First-principles data

crystal & space group & case & functional & result & measured \\
\hline
rutile HfO$_{2}$ & - & - & PBEsol & volume 13 Å^3/atom & HfO2 (P21/c): volume = 11.53 Å³/atom (diffraction) \\
LaTaO4 & P2/c & +1% uniaxial strain along [001] & WC & m$_{h}$* (harmonic average over directions) 1.886 m_0; E(ε) − E(0) 0.765 meV per atom; uniaxial stress σ (positive in tension) 1.812 GPa & - \\